Simulation summary

formula, space group, system, experiment, functional, remark, result
Ba-Mg-Au compound BaMg2Au, Cmcm, "(001) surface, 8.4 Å thick layer", -, r²SCAN+SOC, doubtful: it includes the strain energy of another functional's geometry, surface energy γ 0.69 J/m^2
Ba4Ge2O, P21/m, "aluminum-on-germanium substitution (AlGe) (site 1 of 2), sublattice concentration 1/8", -, r2SCAN meta-GGA, -, D(E) averaged from about 0.4 eV below to about 0.4 eV above EF 0.384 states/eV per atom
ordered Mg0.5Zn0.5Se, Cm, "neutral zinc vacancy (VZn) (site 1 of 3), supercell size: 24 atoms", -, DFT (PBEsol), doubtful: it relaxed to a cell whose proportions differ from the given one's by over 8%, M_tot per cell 1.287 Bohr magnetons; highest spin magnetic moment among all atomic sites 0.197 Bohr magnetons
(010)-oriented ordered Mg0.5Hg0.5S surface, Cm, 10.3 Å thick layer, -, HSE06 hybrid DFT, -, average nearest-neighbor distance 2.436 Å; extent of the slab's atomic coordinates along the surface normal 8.603 Å; shortest nearest-neighbor distance 2.368 Å
InAl2P2Sb, Imm2, -, -, DFT (PBEsol), -, compression modulus 68 GPa
Nb-W compound NbW3, P42/mmc, "neutral tungsten vacancy (VW) (12-fold site), supercell size: 32 atoms", -, HSE06 hybrid DFT, -, D(E) averaged from about 0.4 eV below to about 0.4 eV above EF 0.504 states/eV per atom
L12 NbRh3, -, "calcium-on-niobium substitution (CaNb), dopant: Ca, 12.5%", -, r2SCAN meta-GGA, -, a 3.880 Å; avg. dopant–NN distance (12 neighbors) 2.819 Å; lattice volume change on a per-atom basis 1.090 %
Sc5Ag4Al, P4/mmm, -, -, r2SCAN meta-GGA, -, a 3.409 Å; unit-cell edge length c 17.07 Å
CsPbAs, R3m, -, -, r2SCAN meta-GGA, doubtful: two programs disagree under PBEsol, effective mass of electrons 0.63 m₀
Sb2TeSeBr2, Pm, -, -, DSH, -, theoretical VBM–CBM gap 1.44 eV
tetragonal barium yttrium tantalate, -, -, -, DFT (PBEsol), -, E_form -3.31 eV per atom
Ca-Cu-Zn compound CaCu2Zn2, I4/mmm, "neutral calcium vacancy (VCa), supercell size: 25 atoms", -, r2SCAN meta-GGA, -, mean outward displacement of first-shell atoms from the defect site -0.017 Å; maximum host-atom displacement Δr_max 0.054 Å
Sr2Mn3As2O2, C2/m, -, "Sr2Mn3As2O2 (I4/mmm): ordered moment 3.5 μB (for Mn, 4 K, neutron powder diffraction)", r2SCAN meta-GGA, -, D(E) averaged from about 0.4 eV below to about 0.4 eV above EF 0.352 states/eV per atom; degree of spin polarisation around EF -19.43 %; highest spin magnetic moment among all atomic sites 4.266 Bohr magnetons
barium palladium phosphide BaPdP, P63/mmc, "(11-20) surface, 6.2 Å thick layer", -, DFT (PBEsol), -, surface energy γ 0.95 J/m^2
stannite-type copper cadmium tin selenide, -, "bismuth-on-tin substitution (BiSn), sublattice concentration 1/4", -, HSE06 hybrid DFT, doubtful: it includes the strain energy of another functional's geometry, substitutional energy 1.41 eV
(100)-oriented ordered Hg0.6Zn0.4Te surface, I-4m2, 4.5 Å thick layer, -, r2SCAN meta-GGA, -, theoretical VBM–CBM gap 1.75 eV
calcium tungsten fluoride CaWF6, Fm-3m, "(001) surface, 12.6 Å thick layer", -, TM, -, WF 3.47 eV
Zr-Ni-Ag compound Zr2Ni2Ag, P4/mbm, -, -, SevenNet-l3i5 (machine-learned potential), -, E_form -0.42 eV per atom
CaTiO3 (calcium titanate), Imma, "nitrogen-on-oxygen substitution (NO) (4-fold site), sublattice concentration 1/24", -, DFT (PBEsol), -, M_tot per cell 1 Bohr magnetons; highest spin magnetic moment among all atomic sites 0.551 Bohr magnetons
barium lutetium bismuth oxide Ba2LuBiO6, C2/m, -, -, r²SCANh, -, theoretical widest DOS gap near the Fermi level EF 3.306 eV; theoretical occupied-unoccupied gap 3.306 eV
stishovite (silica), P42/mnm, -, "optical gap 8.75 eV (single crystal, 290 K, optical absorption threshold)", HSE06@PBE, -, theoretical minimum direct band gap 7.694 eV
cubic zinc peroxide, -, "arsenic-on-zinc substitution (AsZn), sublattice concentration 1/16", -, MACE-MPA-0 (machine-learned potential), -, substitutional energy 1.36 eV
Ba3SrS2H4, Cm, -, -, r2SCAN meta-GGA, -, average volume per atom 24.7 Å³/atom
zirconium palladium germanide ZrPdGe, P21/m, "neutral antisite palladium on the zirconium sublattice (PdZr) (next to 5 Ge, 6 Pd and 4 Zr), 36-atom supercell, elemental reference states", -, DFT (PBEsol), -, energy of formation 2.14 eV